First-principles data

DFT-LDA run on rutile GeO2, under an applied pressure of 2.5 GPa finished: volume = 9 Å³/atom [experiment: GeO2 (P42/mnm) at ambient pressure: volume = 9.20 Å³/atom (diffraction)]
DFT (PBE) run on Ni4GeSi3 (space group R3, #146), -0.5% (0001) biaxial strain finished: volume = 12 Å³/atom
DFT (PBEsol) run on In3AlSb4 (space group Cm, #8), Cm configuration, 38% heteroatomic pairs finished: volume = 33 Å³/atom
r2SCAN meta-GGA run on LiAuSb (space group P4/nmm, #129), -1% (100) biaxial strain finished: volume = 22 Å³/atom
PET-OMAD-S (machine-learned potential) run on Cd2SSe (space group P3m1, #156) finished: volume = 26 Å³/atom
rev-vdW-DF2 run on Te (space group C2/m, #12) finished: volume = 32 Å³/atom [experiment: Te (P3121): volume = 33.94 Å³/atom (diffraction)]
rigid-ion Morse (force field) run on MgZnO2 (space group Pmc21, #26), +0.8% uniaxial deformation along [100] finished: volume = 12 Å³/atom
PBE+SOC run on NaAgCl2 (space group P3m1, #156) finished: volume = 29 Å³/atom
DFT (PBEsol) run on La4LiGaO8 (space group C2/m, #12) finished: volume = 13 Å³/atom
DFT (PBEsol) run on InGa5N6 (space group P3m1), +1.5% biaxial strain in the (0001) plane finished: volume = 12 Å³/atom
PBE+D3(BJ) run on GeC (space group P63/mmc, #194) finished: volume = 18 Å³/atom
DFT-LDA run on Na6ZnSn2 (space group C2/m, #12) finished: volume = 26 Å³/atom [experiment: volume = 28.26 Å³/atom (293 K, diffraction)]
DFT (PBE) run on O3-NaScO2 (space group R-3m), +2.4% uniaxial strain along [0001] finished: volume = 12 Å³/atom [experiment: unstrained NaScO2 (R-3m): volume = 11.77 Å³/atom (diffraction)]
DFT (PBEsol) run on In2Ga3N5 (space group R3m, #160), +2% (0001) biaxial strain finished: volume = 13 Å³/atom
r2SCAN meta-GGA run on Mo4AlS8 (space group F-43m, #216), under an applied pressure of 4.5 GPa finished: volume = 17 Å³/atom [experiment: Mo4AlS8 (F-43m) at ambient pressure: volume = 17.65 Å³/atom (diffraction)]
MACE-MPA-0 (machine-learned potential) run on InGaPAs (space group R3m, #160), +3.6% (0001) biaxial strain finished: volume = 27 Å³/atom
WC run on Pb4SeS3 (space group Pm-3m) finished: volume = 26 Å³/atom
DFT (PBEsol) run on Li4CoZnIn2 (space group R3m, #160), +1.6% (10-10) biaxial strain finished: volume = 16 Å³/atom
CHGNet 0.3.0 (machine-learned potential) run on Sr2CuCl4I2 (space group I4/mmm, #139), under an applied pressure of 3 GPa finished: volume = 29 Å³/atom
DFT (PBEsol) run on Mn3NiN (space group P4/mmm, #123), +1% uniaxial deformation along [110] finished: volume = 10 Å³/atom [experiment: unstrained Mn3NiN (Pm-3m): volume = 11.74 Å³/atom (diffraction)]
PET-OMAD-S (machine-learned potential) run on GeSc2Se2Te2 (space group Imm2, #44) finished: volume = 25 Å³/atom
DFT (PBE) run on Mg3P2 (space group Pn-3m, #224), -1.5% (111) biaxial strain finished: volume = 21 Å³/atom [experiment: unstrained Mg3P2 (Pn-3m): volume = 20.75 Å³/atom (diffraction)]
DFT (PBEsol) run on Ca3GeS (space group Imma, #74), -1.5% uniaxial deformation along [010] finished: volume = 27 Å³/atom
DFT (PBE) run on Mg2Hg3SeTe4 (space group Imm2, #44) finished: volume = 34 Å³/atom